First-principles data

r²SCAN+rVV10 run on orthorhombic AlIn5Ga2N6As2 [Imm2] (remark: doubtful: it includes the strain energy of another functional's geometry) finished: formation energy = -0.23 eV/atom
DFT-PBEsol run on δ-AuSn [P6_3/mmc], Al_Sn, 25% Al finished: density of states within about 0.4 eV of the Fermi level = 0.319 states/eV per atom
DFT-PBE run on tetragonal TaNbWC3 [I4mm] finished: calculated band gap = 0.00 eV
DFT-PBEsol run on antiperovskite MgCNi3 (remark: doubtful) finished: density of states within about 0.4 eV of the Fermi level = 0.665 states/eV per atom
DFT-r2SCAN run on GaAlNP [R3m] finished: density of states within about 0.2 eV of the Fermi level = 0.117 states/eV per atom
DFT (LDA) run on orthorhombic Ti5NiBPb2 [Amm2] finished: magnetic moment = 0.00 μB/atom
HSEsol run on K5Ba2Sb3 [I4/mmm], (100) surface, 11.6 Å film finished: calculated smallest direct gap = 0.794 eV
DFT-PBE run on zinc-blende ZnS [F-43m], (110) surface, 7.6 Å film finished: electron affinity = 3.52 eV [experimental value: electron affinity = 3.8 eV ((110) face, photoemission ionisation energy minus band gap)]
DFT-HSE06 run on trigonal Sc2CS [P3m1] finished: calculated smallest direct gap = 2.138 eV
DFT-PBE run on TiN, (001) facet, 6.3 Å film finished: density of states within about 0.2 eV of the Fermi level = 0.387 states/eV per atom
DFT-PBEsol run on orthorhombic K2MnS2 [Ibam], Br_S, 12.5% Br finished: calculated widest gap near the Fermi level = 0.643 eV, calculated gap between filled and empty levels = 0.139 eV
DFT-r2SCAN run on trigonal Sc2InN3 [P-3m1] finished: volume = 11.8 Å³/atom
DFT-PBEsol run on alpha-Ti2O3, (0001) facet, 7.0 Å film finished: work function = 3.13 eV [experimental value: Ti2O3 (R-3c): work function = 3.9 eV (single crystal, (10-12) face, UHV cleaved)]
PET-OMAD-S (machine-learned potential) run on rhombohedral In4NAs3 [R3m], (11-20) facet, 8.1 Å film finished: surface energy = 0.35 J/m2
optB88-vdW run on low quartz (SiO2), (0001) facet, 12.9 Å film finished: ionization potential = 8.62 eV [experimental value: SiO2 (amorphous): ionisation energy = 9.4 eV]
LAK run on trigonal NbMoSe3Te [P3m1], As_Se (site 1 of 3), 1 in 12 (remark: doubtful: it includes the strain energy of another functional's geometry) finished: substitution energy = 1.27 eV
DFT-PBEsol run on InAlSe2, nanosheet finished: electron affinity = 3.79 eV
DFT-r2SCAN run on AlB2-type TaB2 [P6/mmm] finished: volume = 9.1 Å³/atom [experimental value: volume = 8.93 Å³/atom (diffraction)]
PET-OMat-S (machine-learned potential) run on orthorhombic ZrTaSi4 [F222], (110) facet, 4.3 Å film finished: surface energy = 1.57 J/m2
DFT-PBEsol run on B2 YCu, Cd_Cu, 1 in 16 finished: substitution energy = -0.04 eV
r²SCAN+D4 run on corundum-type In2O3 [R-3c], (0001) facet, 9.7 Å film finished: calculated smallest direct gap = 1.963 eV [experimental value: bulk In2O3 (Ia-3): band gap = 2.6 eV]
DFT-PBEsol run on monoclinic MnVSi2 [P2_1], (100) facet, 4.6 Å film finished: electron affinity = 4.60 eV
DFT-PBE run on Hf2Zr2Se3S5, nanosheet finished: ionization potential = 5.88 eV
rev-vdW-DF2 run on rhombohedral Sn2BiNbO6 [R3], nanosheet, 2 layers (remark: doubtful) finished: ionization potential = 5.25 eV
DFT-r2SCAN run on HfNb2VO8 [Pmmm] (remark: doubtful: it includes the strain energy of another functional's geometry) finished: formation energy = -2.96 eV/atom
MACE-MPA-0+D3(BJ) (machine-learned potential) run on trigonal Hf2TiS3Se3 [P3m1] finished: formation energy = -1.43 eV/atom
DFT-PBEsol run on L12 Ni3Mn [Pm-3m] finished: density of states within about 0.4 eV of the Fermi level = 1.043 states/eV per atom, spin polarisation near the Fermi level = 16.11 %, largest spin moment on one atom = 3.063 μB [experimental value: ordered moment = 3.18 μB (powder, for Mn, ordered, W = 0.905, neutron diffraction)]
DFT-PBEsol run on Al2NP [R3m], (11-20) surface, 5.2 Å film finished: electron affinity = 4.44 eV
DFT (LDA) run on BaFeO3 [Pm-3m] finished: magnetic moment = 0.67 μB/atom [experimental value: saturation moment per atom = 0.7 μB (cubic perovskite, powder, in a saturating field, magnetisation)]
DFT-PBEsol run on Al2CTe [R3m], (11-20) surface, 3.6 Å film finished: surface energy = 0.56 J/m2
PBE+D3(BJ) run on trigonal Hf2ZrS2Se4 [P3m1] finished: calculated widest gap near the Fermi level = 0.221 eV, calculated gap between filled and empty levels = 0.221 eV
DFT-PBEsol run on H2MnO2, v_Mn^{×} in a sheet, 35-atom cell (remark: not the ground state) finished: ionization potential = 2.69 eV